## cubic barium yttrium niobate [No. 225]
HSE06@PBE results
calculated Eg: 4.83 eV
measured: band gap = 3.8 eV (powder, diffuse reflectance)

## trigonal In3PAs2 [No. 156]
mBJ results
calculated Eg: 0.84 eV
measured: In3PAs2 (alloy, F-43m): band gap = 0.7 eV (0 K, transmission edge and photoluminescence)

## Sn3ZnO4, 2D form
HSE06@PBE results
calculated Eg: 3.46 eV

## IrCoNiSi6 [P3m1]
vdW-DF results
calculated Eg: 0.00 eV

## rhombohedral AgBiO2 [No. 166], +1.5% biaxial strain in the (0001) plane
B3LYP+SOC results
calculated Eg: 1.90 eV

## trigonal GeSn3O8 [No. 143]
DFT (PBE) results
calculated Eg: 2.24 eV

## rhombohedral InAlNSb [No. 160]
hybrid DFT (HSE06) results
calculated Eg: 0.00 eV

## tetragonal Sr3GaNbO7 [No. 107]
MS2 results
calculated Eg: 0.70 eV